Computed values

When SrPbZrTiO6 [P4mm] (+1.5% uniaxial strain along [001]) is calculated with MACE-MPA-0 (machine-learned potential), the ΔE vs. the undeformed cell is 0.570 meV atom⁻¹ and the uniaxial stress (tension positive) is 0.807 GPa. We ran DFT (PBE) on RuH3 [R-3c] (at 8 GPa) and found that its N(E) within ~0.2 eV of EF is 0.470 states/eV per atom, its electron spin polarization in an energy window around EF is -3.11 % and its largest local spin magnetic moment μ_spin is 0.137 μ_B. When rhombohedral Pb2SSe [R-3m] is calculated with SevenNet-l3i5 (machine-learned potential), the volume per atom is 28.6 Å3/atom. When tetragonal strontium hafnate (SrHfO3) [P4/mbm] is calculated with HSE06@PBE, the computed min. direct gap is 5.729 eV. As measured, SrHfO3 (Pnma) has a band gap of 6.1 eV (film, spectroscopic ellipsometry). When Pb4Sn2Bi2O13 [Imm2] is calculated with SevenNet-l3i5 (machine-learned potential), the E_f is -1.22 eV/atom. When WHf2SiO8 [P3m1] is calculated with DFT (PBE) (remark: doubtful: it includes the strain energy of another functional's geometry), the E_f is -2.68 eV/atom. When cubic titanium carbide is calculated with DFT (PBEsol), the volume per atom is 9.9 Å3/atom. In the lab, it shows a volume of 10.13 Å³/atom (diffraction). We ran PBE+D3(BJ) on LaNbS4 [Cm] (at 0.5 GPa) and found that its a is 11.40 Å, its b is 3.592 Å, its lattice parameter c is 6.702 Å, its ρ is 4.490 g cm⁻³, its average nearest-neighbor distance ⟨dNN⟩ is 2.497 Å and its shortest Nb–X distance (X in the first shell) is 2.391 Å. We ran r2SCAN+D3(BJ) on hexagonal lanthanum oxide [P-3m1] and found that its computed min. direct gap is 4.346 eV. When La2O3 (C-form, Ia-3) is measured, the optical gap is 5.6 eV (film, onset of strong absorption, UV absorption edge). We ran r2SCAN meta-GGA on Al2NP [P3m1] (remark: without LO-TO splitting) and found that its highest Γ-point phonon frequency is 665 cm^-1. We ran r2SCAN meta-GGA on 4H-zinc sulfide (+3% biaxial strain parallel to (0001)) and found that its electron band mass is 0.19 m0. As measured, unstrained ZnS (phase not stated) has an electron mass of 0.28 m_e (at Γ). When NiAs-type aluminum phosphide [P63/mmc] is calculated with DFT (PBEsol), the bulk modulus B0 is 110 GPa. Experimentally, AlP (F-43m) has a bulk modulus of 95 GPa.